trigonal Ba8NiY in P-3m1 was studied in DFT-r2SCAN, where its V/N equals 54.6 Å³/atom.
Sr2Co2O5 in Pmc21 was studied in r2SCAN+U+rVV10, where its V/N equals 13.2 Å³/atom. When Sr2Co2O5 (Ima2) is measured, the volume is 13.36 Å³/atom (diffraction).
Within r2SCAN+U, elpasolite F6NaRb2V is found to have a V/N of 15.1 Å³/atom. In the lab, it shows a volume of 15.18 Å³/atom (diffraction).
cubic F6K2MoNa in Fm-3m was studied in DFT-r2SCAN, where its V/N equals 15.2 Å³/atom. When it is measured, the volume is 15.36 Å³/atom (diffraction).